Calculated properties

Q: What does HSE06 give for Cs2Zn3O4 (space group C2/c)?
A: The calculated bandgap energy is 3.3 eV.

Task: estimate the r2SCAN fit to orders result for CaVHO2 (space group I4/mcm) (transition: Néel).
Answer: paramagnetic Curie temperature θ_p by total-energy mapping of magnetic orders -605 K, spin-wave bandwidth (total-energy mapping method) 206 meV and magnon velocity from energy mapping 74.6 km s⁻¹

Task: estimate the PBE result for LaF3 (space group Pm-3m).
Answer: mean atomic volume 26 Å^3/atom
Experimentally, LaF3 (P-3c1) has a volume of 13.69 Å³/atom (diffraction).

Q: What does r2SCAN give for NaSc3O2N2 (space group R-3m)?
A: The E_f is -2.6 eV per atom.

Q: What does r2SCAN give for InMnAg2 (space group #225)?
A: The volumetric mass density is 8.90 g/cm3, the cohesive energy is 2.86 eV per atom and the electronic density of states at the Fermi level N(E_F) is 0.331 per eV per atom.

Task: estimate the PBE result for La3Ti4O12 (space group Amm2).
Answer: modulus of elasticity in shear 83 GPa and E-modulus 213 GPa

Task: estimate the HSE06 result for Li3FeSe2I2 (space group P-4m2).
Answer: net magnetic moment μ 0.0 μ_B/atom

Task: estimate the PBEsol result for PmMgAg2 (space group Fm-3m).
Answer: volumetric mass density 7.45 g/cm3 and electronic density of states at the Fermi level N(E_F) 0.96 per eV per atom